First-principles data

According to PBEsol, K3Sb (space group P63/mmc) (remark: without LO-TO splitting) has a highest Γ-point phonon frequency of 132 cm^-1. At the EAM (force field) level, orthorhombic AgCu$_{5}$ (space group Cmmm) (remark: without LO-TO splitting) shows a highest Γ-point phonon frequency of 240 cm^-1. According to r2SCAN, trigonal HgCd$_{5}$S$_{3}$Se$_{3}$ (space group P3m1) (remark: without LO-TO splitting) has a highest Γ-point phonon frequency of 285 cm^-1. According to r2SCAN, orthorhombic AuInSTe (space group I2$_{1}$2$_{1}$2$_{1}$) (lattice parameters set to AgInSTe values) (remark: without LO-TO splitting) has a highest Γ-point phonon frequency of 269 cm^-1. According to LDA, orthorhombic HfNb$_{5}$ (space group Cmmm) (remark: without LO-TO splitting) has a highest Γ-point phonon frequency of 192 cm^-1. According to r2SCAN, CoO (space group P42/mmc) (on the lattice of CrO) (remark: doubtful: the cells may be in different spin or electronic states, so their differences needn't come from the stated change; without LO-TO splitting) has a highest Γ-point phonon frequency of 574 cm^-1. Experimentally, CoO (Fm-3m) has a highest zone-centre phonon of 336 cm⁻¹ (at room temperature, by infrared reflectivity, on a single crystal). According to PBEsol, MgPbC4N4S4 (space group I-4) (on the lattice of MgHgC4N4S4) (remark: without LO-TO splitting) has a highest Γ-point phonon frequency of 2151 cm^-1. According to HSE12, cubic MgCd$_{3}$O$_{4}$ (space group P$\bar{4}$3m) (-0.75% [110] uniaxial strain) (remark: without LO-TO splitting) has a highest Γ-point phonon frequency of 513 cm^-1. According to PBEsol, chalcopyrite MgSiP$_{2}$ (space group I$\bar{4}$2d) (+2.25% shear, axes [100] and [001]) (remark: without LO-TO splitting) has a highest Γ-point phonon frequency of 482 cm^-1. According to PET-OMat-S (machine-learned potential), tetragonal MgTaRh$_{2}$ (space group P4/mmm) (remark: without LO-TO splitting) has a highest Γ-point phonon frequency of 282 cm^-1. At the SevenNet-0 (machine-learned potential) level, Ag2HgGeS3Te (space group Cm) (remark: without LO-TO splitting) shows a highest Γ-point phonon frequency of 319 cm^-1. At the MACE-MPA-0 (machine-learned potential) level, tetragonal LaVO$_{4}$ (space group I4$_{1}$/a) (remark: without LO-TO splitting) shows a highest Γ-point phonon frequency of 800 cm^-1. When LaVO4 (monazite, P21/c) is measured, the highest zone-centre phonon is 881 cm⁻¹ (infrared). At the r2SCAN level, orthorhombic HfNi$_{5}$ (space group Cmmm) (remark: without LO-TO splitting) shows a highest Γ-point phonon frequency of 266 cm^-1. According to r2SCAN, orthorhombic W$_{3}$Rh$_{5}$ (space group Amm2) (6 GPa) (remark: without LO-TO splitting) has a highest Γ-point phonon frequency of 257 cm^-1. According to r2SCAN, beta-cristobalite SiO$_{2}$ (space group I$\bar{4}$2d) (+3% [100] uniaxial strain) (remark: without LO-TO splitting) has a highest Γ-point phonon frequency of 1154 cm^-1. In experiments on unstrained SiO2 (P42/mnm), the highest zone-centre phonon is 966.2 cm⁻¹ (Raman). At the PET-OMat-S (machine-learned potential) level, Heusler MnCo2Si (space group Fm-3m) (-0.5% biaxial strain in the (001) plane) (remark: without LO-TO splitting) shows a highest Γ-point phonon frequency of 307 cm^-1. At the PBEsol level, orthorhombic Ga$_{3}$AsBi$_{2}$ (space group Cmc2$_{1}$) (remark: without LO-TO splitting) shows a highest Γ-point phonon frequency of 242 cm^-1. According to GAM, tetragonal TaPt$_{2}$ (space group I4/mmm) (remark: without LO-TO splitting) has a highest Γ-point phonon frequency of 175 cm^-1. According to HSE06, hexagonal VSe (space group P6$_{3}$/mmc) (-2.4% biaxial strain in (0001), no Poisson relaxation) (remark: not the ground state; without LO-TO splitting) has a highest Γ-point phonon frequency of 274 cm^-1. At the PBEsol level, Heusler HfRu2Sn (space group Fm-3m) (remark: without LO-TO splitting) shows a highest Γ-point phonon frequency of 220 cm^-1. According to HISS+SOC, chalcopyrite CuBSe2 (space group I-42d) (-4.5% biaxial strain in the (100) plane, other dimensions held) (remark: without LO-TO splitting) has a highest Γ-point phonon frequency of 704 cm^-1. At the PET-OMAD-S (machine-learned potential) level, orthorhombic InAl$_{3}$P$_{3}$Sb (space group Pmm2) (biaxial ε$_{∥}$ = +1.5%, (001) plane) (remark: without LO-TO splitting) shows a highest Γ-point phonon frequency of 404 cm^-1. According to HSE06, rhombohedral FrYSe$_{2}$ (space group R$\bar{3}$m) (-1.6% [11$\bar{2}$0] uniaxial strain) (remark: without LO-TO splitting) has a highest Γ-point phonon frequency of 206 cm^-1. At the EAM (force field) level, monoclinic TiTa$_{4}$Mo (space group C2/m) (remark: without LO-TO splitting) shows a highest Γ-point phonon frequency of 240 cm^-1.